First-principles data

InO [#139] was studied in r2SCAN meta-GGA, where its enthalpy of formation equals -1.5 eV per atom. SrTeS₃ [#198] (temperature: 300) was studied in Boltzmann equation in PET-MAD, on a structure that the potential relaxed and DFT didn't, where its coherence fraction κC/κL at 300 K (MLIP, BTE) equals 21 %, its fractional four-phonon scattering rate Γ4/Γ_tot of heat-carrying phonons at 300 K from the Boltzmann transport equation (BTE) using an ML interatomic potential equals 8 % and its phonon mean-free-path at a normalised accumulated thermal conductivity of 0.5 at 300 K (Peierls–Boltzmann equation, ML interatomic potential) equals 10.7 nm. Within r2SCAN meta-GGA, Ba2MoO3F4 [Cc] is found to have a magnetic moment per atom of 0.0 Bohr magnetons per atom. Within r2SCAN meta-GGA, LiAl₂B₄ [#71] is found to have an electrical resistivity of a square nanowire 8 nm wide at 300 K (r2SCAN) of 10.5 μΩ cm. L12 NbZn₃ was studied in r2SCAN meta-GGA, where its resistivity ρ at 300 K equals 12 μΩ cm. InSeBr [R3m] was studied in r2SCAN+rVV10, where its mh* along the heaviest direction equals 36.84 m0, its splitting between the top two valence bands at the VBM equals 0.00 eV, its minimum interband spacing to the next-higher band over near-edge electron states equals 2.89 eV, its minimum VB1–VB2 splitting over states near the VBM equals 0.00 eV and its mean conduction-band effective mass parallel to the layers equals 0.41 m0. Within a learned potential, at 300 K with vibrations, on a structure that the potential relaxed and DFT didn't, NbCoB₂ [#62] is found to have a V(300 K) from an ML potential including phonons of 9.58 Å^3/atom. When it is measured, the volume is 9.72 Å³/atom (diffraction). Li₂SrCd₃ [#191] was studied in r2SCAN meta-GGA, where its enthalpy of formation equals -0.3 eV per atom. Within r2SCAN+rVV10, SnB₂O₃F₂ [#157] is found to have a volume of 10 Å^3/atom. NaAgF₂ [#59] was studied in r2SCAN meta-GGA, where its density equals 5.27 g cm⁻³, its E_compound − E_competing phases equals 35 meV/atom and its cohesive energy of the solid equals 3.45 eV per atom. PdRuAs₂Se₂ [#14] was studied in r2SCAN+rVV10, where its magnetic moment per atom equals 0.0 Bohr magnetons per atom. Within HSE06 hybrid DFT, ordered CaSn₀.₅Ge₀.₅Te₂ [#8] is found to have a calculated energy gap of 1.1 eV.